[HSE06 hybrid DFT] KBiTi2O6 (No. 25): calculated minimum direct energy gap = 4.821 eV [experiment: K0.5Bi0.5TiO3 (alloy, P4mm): optical gap 3.01 eV (ceramic, direct-gap Tauc plot, UV-visible Tauc plot)]
[PET-OMAD-S (machine-learned potential)] KMgCuS2 (No. 13), under an applied pressure of 1.5 GPa (remark: without LO-TO splitting): highest phonon wavenumber at q = 0 (without LO–TO splitting) = 425 cm⁻¹
[HISS] La5ScIn2N2 (No. 139): density of electronic states g(E) within roughly 0.4 eV on either side of the Fermi level = 0.383 states/eV per atom, Hill-averaged shear modulus G_H = 51.40 GPa, E_Hill = 126.4 GPa, highest Γ-point phonon frequency of the simulation cell = 430.9 cm⁻¹, Hill-averaged Poisson ratio = 0.229, v_L (polycrystal) = 4.747 km s⁻¹
[GW (G0W0@HSE06)] InSb3STe5 (No. 8): calculated energy gap = 0.6 eV
[r2SCAN meta-GGA] BaMgGa3 (No. 119): mean atomic volume = 24 Å³ per atom
[DD-r2SCANH] B3 CaO: calculated minimum direct energy gap = 6.888 eV [experiment: CaO (NaCl structure, Fm-3m): smallest direct gap 6.88 eV (2 K, at X)]
[DFT (PBEsol)] BaSr3Ca4Sb4 (Amm2): enthalpy of formation = -1.0 eV per atom
[r2SCAN meta-GGA] fergusonite LuNbO4 (C2/c): lattice constant a = 7.012 Å, lattice constant b = 10.83 Å, lattice parameter c = 5.053 Å, calculated density = 7.746 g/cc, mean NN distance = 1.945 Å, angle β between the conventional lattice vectors a and c = 132.2 degrees [experiment: a = 6.981, b = 10.827, c = 5.041 Å (single crystal, single-crystal X-ray diffraction, on the paper's own axes)]